DFT results

MACE-MPA-0 (machine-learned potential) run on SiNb3C2N2 in P-6m2, No. 187 (remark: without LO-TO splitting) finished: maximum zone-center phonon frequency (no LO-TO splitting) = 622 1/cm
DFT (PBEsol) run on dichromium tritelluride in R-3, No. 148, +2.4% axial strain in the [0001] direction finished: magnetic moment = 0.02 μB/atom [experiment: unstrained CrTe1.5 (alloy, P-31c): saturation moment per atom 0.72 μB (5 K, magnetisation isotherm)]
DFT (PBEsol) run on Pb2HfRuO6 in I4/m finished: cell parameter a = 5.644 angstrom, lattice parameter c = 8.071 angstrom, ρ = 10.20 g cm⁻³, mean NN distance = 2.117 angstrom, shortest Hf–neighbor distance in the first coordination shell = 2.058 angstrom, maximum first-shell Hf–neighbour separation r_max = 2.059 angstrom
PET-OMat-S (machine-learned potential) run on TaWCr2P4 in Amm2, No. 38 finished: G_Hill = 111.8 GPa, Young's modulus (Voigt–Reuss–Hill average) = 282.3 GPa, Poisson's ratio (Hill) = 0.262, aggregate compressional wave velocity V_P = 6.243 km/s, polycrystalline transverse sound velocity = 3.543 km/s, Θ_D (elastic) = 488.8 K
DFT (PBEsol) run on Sr2ZrSnO6 in Amm2 finished: cell parameter a = 8.150 angstrom, lattice constant b = 5.806 angstrom, lattice parameter c = 5.815 angstrom, ρ = 5.808 g cm⁻³, mean NN distance = 2.178 angstrom, shortest interatomic distance involving Sn = 2.017 angstrom
DFT-LDA run on ReRu9 in P-6m2, No. 187, -1% (0001) biaxial strain finished: density of states within about 0.2 eV of the Fermi energy = 0.770 states/eV per atom, strain energy E_s = 7.433 meV atom⁻¹, mean biaxial stress (tension positive) = -8.261 GPa
DFT-LDA run on CoPt2Ni in P3m1, No. 156 finished: density of states within about 0.2 eV of the Fermi energy = 1.184 states/eV per atom, Fermi-surface average of v_F = 3.156 10⁵ m/s, electron spin polarization in an energy window around E_F = -64.07 %, maximum spin magnetic moment on a single atom = 1.879 Bohr magnetons
rigid-ion Morse (force field) run on ordered Sn0.25Si0.75O2 in P2/m, No. 10, uniaxial ε_[001] = +1.5%, ε_⊥ = 0 finished: strain energy E_s = 2.927 meV atom⁻¹, uniaxial stress σ (positive in tension) = 6.699 GPa